First-principles data

| crystal | space group | system | theory | remark | top zone-centre optical mode [cm⁻¹] | lab value |
|---|---|---|---|---|---|---|
| ordered GeZr0.5Hf0.5O3 | P4/mmm, tetragonal | - | MACE-MPA-0 (machine-learned potential) | without LO-TO splitting | 795 | - |
| B3NPAs | P3m1, trigonal | - | PET-MAD-S 1.6 (machine-learned potential) | without LO-TO splitting | 1012 | - |
| ordered W0.5Mo0.5SSe | P-6m2, hexagonal | ε_biax = +1% in the (0001) plane, all other strains zero | r2SCAN+D3(BJ) | without LO-TO splitting | 457 | - |
| PtIn2 | Fm-3m, cubic | under an applied pressure of 2 GPa | SevenNet-0 (machine-learned potential) | without LO-TO splitting | 116 | - |
| hexagonal titanium diboride | - | - | MACE-MPA-0 (machine-learned potential) | without LO-TO splitting | 860 | - |
| AuIn5Se8 | F-43m | - | PET-OMAD-S (machine-learned potential) | without LO-TO splitting | 222 | - |
| GeIn2S2Te2 | I-4m2, tetragonal | - | PET-MAD-S 1.6 (machine-learned potential) | without LO-TO splitting | 237 | - |
| trigonal selenium | - | +0.8% equibiaxial strain in (10-10) | PBEsol+D3(BJ) | without LO-TO splitting | 191 | unstrained Se (trigonal, P3121): highest zone-centre phonon = 233 cm⁻¹ (vibrational spectroscopy) |
| ordered Cd0.5Zn0.5S0.5Se0.5 | P3m1, trigonal | - | PET-OMat-S (machine-learned potential) | without LO-TO splitting | 261 | - |
| YScInN3 | P3m1, trigonal | - | vdW-DF2 | without LO-TO splitting | 547 | - |
| geikielite (magnesium titanate) | - | under an applied pressure of 10 GPa | PET-MAD-S 1.6 (machine-learned potential) | without LO-TO splitting | 738 | MgTiO3 (R-3) at ambient pressure: highest zone-centre phonon = 714 cm⁻¹ (powder, 293 K, Raman spectroscopy) |
| Na2MgSn | P63/mmc, hexagonal | +1.5% equibiaxial strain in (0001) | GGA-PBEsol | without LO-TO splitting | 208 | - |